Calculated properties

r2SCAN meta-GGA run on InGa3P2Sb2 (Pm), -4.5% uniaxial strain along [100] (remark: without LO-TO splitting) finished: top zone-centre optical mode = 359 cm-1
HSE06 hybrid DFT run on Ta3Cr (P4/mmm), -1% biaxial strain in the (100) plane finished: volume per atom = 16 Å^3/atom
HSE06 hybrid DFT run on Ge2BiSbTe5 (Cm) finished: calculated E_gap = 0.1 eV
DFT (PBEsol) run on CuAu-ordered copper indium sulfide (P-4m2), -1% biaxial strain in the (001) plane finished: volume per atom = 21 Å^3/atom; vs experimental value: unstrained CuInS2 (I-42d): volume 21.22 Å³/atom (diffraction)
GAM run on InGa3PSb3 (P3m1), +2% uniaxial strain along [0001] (remark: without LO-TO splitting) finished: top zone-centre optical mode = 303 cm-1
EAM (force field) run on CoPdNi4 (P3m1) finished: arithmetic mean of the Voigt and Reuss shear moduli = 64.72 GPa, aggregate Young's modulus Y (VRH) = 171.8 GPa, elastic constant C11 = 277.4 GPa, elastic constant C12 = 123.8 GPa, elastic constant C13 = 101.2 GPa, elastic constant C33 = 288.7 GPa
r2SCAN meta-GGA run on Ce3CrN (Pm-3m) (remark: doubtful; without LO-TO splitting) finished: top zone-centre optical mode = 319 cm-1
PET-OMat-S (machine-learned potential) run on Ti3PdAg2 (P4/mmm) finished: wavenumber of the lowest-lying optical phonon at the Brillouin zone centre (negative if imaginary) = 68.27 cm-1